Computed values

MACE-MPA-0 (machine-learned potential) gives Mg2Lu2O5 (space group P63/mmc) a V/N of 13.7 Å³ per atom. PBEsol gives Rb2ZnHgF6 (space group Fm-3m) an incompressibility of 68 GPa. PET-OMAD-S+D3(BJ) (machine-learned potential) predicts that In2SeS (space group P-6m2) has a frequency of the lowest Γ-point optical mode (negative values denote imaginary frequencies) of 22.78 1/cm. PBEsol gives Pb4SSeTe2 (space group C2/m) a V/N of 30.0 Å³ per atom. Experiment gives unstrained CrSi2 (P6422) a volume of 12.02 Å³/atom (diffraction). HSE06 predicts that C40 CrSi2 (space group P6222) (-2% uniaxial strain along [11-20]) has a V/N of 11.3 Å³ per atom. HSE06 gives Cu2HgTiS4 (space group I-42m) a theoretical bandgap energy of 1.27 eV. r²SCAN gives Cs2CoSeSF (space group Cm) a formation energy per atom of -1.35 eV atom⁻¹. HSE06 gives Ag12Al5Zn (space group P-62m) a formation energy per atom of -0.09 eV atom⁻¹. PET-OMat-S (machine-learned potential) predicts that Ti4Pt5Al (space group P4/mmm) has a V/N of 15.3 Å³ per atom. HSE06 predicts that weberite-type Gd3NbO7 (space group C2221) has a theoretical bandgap energy of 4.16 eV. PBEsol gives Hg4SnS4Te (space group R3m) (on the lattice of Pb4SnS4Te) a mean distance to the closest neighbouring atom of 2.625 Å and an average Hg-site bond length (6 nearest neighbors) of 3.114 Å. r²SCAN gives Bi2TeO6 (space group Cmce) a V/N of 13.4 Å³ per atom.